aluminum gallium selenide AlGa$_{2}$Se$_{3}$ (space group P$\bar{1}$, triclinic) by PET-OMat-S+D3(BJ) (machine-learned potential) => enthalpy of formation -0.6 eV per atom
magnesium indium nitride Mg$_{2}$InN (space group R$\bar{3}$m, rhombohedral) by PET-OMat-S (machine-learned potential) => enthalpy of formation -0.5 eV per atom
cesium mercury fluoride Cs$_{2}$HgF$_{6}$ (space group Fm$\bar{3}$m, cubic) by SevenNet-0 (machine-learned potential) => enthalpy of formation -1.8 eV per atom
L12 ytterbium trialuminide by PET-OMat-S (machine-learned potential) => enthalpy of formation -0.4 eV per atom [experimental value: formation enthalpy = -130 kJ/mol (give or take 0.021, by direct calorimetry)]
VWAsP (space group Pmn21) by HSE06 hybrid DFT (remark: doubtful: it includes the strain energy of another functional's geometry) => enthalpy of formation -0.5 eV per atom
Pb$_{2}$Cd$_{6}$Se$_{4}$TeS$_{3}$ (space group Fmm2, orthorhombic) by PET-OMat-S (machine-learned potential) => enthalpy of formation -0.5 eV per atom
Bi$_{2}$SSeI$_{2}$ (space group Pm, monoclinic), atomically thin sheet, 1L by rVV10 => enthalpy of formation -0.5 eV per atom
Cu2SiSe4 (space group I-42m) by PET-OMat-S (machine-learned potential) => enthalpy of formation -0.2 eV per atom
tetragonal Ag2BeS4Sn (space group #82) by BEEF-vdW => enthalpy of formation -0.5 eV per atom
Nb-Ru-Pd compound Nb$_{5}$Ru$_{6}$Pd (space group Immm, orthorhombic) by r2SCAN meta-GGA => enthalpy of formation -0.3 eV per atom
Hf$_{4}$CN (space group Cmmm, orthorhombic) by DFT-LDA (remark: doubtful: it includes the strain energy of another functional's geometry) => enthalpy of formation -1.2 eV per atom
Y2ScGaC2O2 (space group P2/m) by SevenNet-0 (machine-learned potential) => enthalpy of formation -1.6 eV per atom
barium bismuth aluminum oxide BaBi$_{2}$Al$_{2}$O$_{7}$ (space group R32, rhombohedral) by AM05 (remark: doubtful: it includes the strain energy of another functional's geometry) => enthalpy of formation -2.2 eV per atom
In-Al compound In$_{6}$Al$_{7}$ (space group R$\bar{3}$m, rhombohedral) by PET-MAD-S 1.6 (machine-learned potential) => enthalpy of formation 0.1 eV per atom
Cd2Si2PAs3 (space group C2) by PET-MAD-S 1.6+D3(BJ) (machine-learned potential) => enthalpy of formation -0.2 eV per atom
Zr4OsRu3Fe4Sn4 (space group P-43m) by GGA-PBEsol => enthalpy of formation -0.4 eV per atom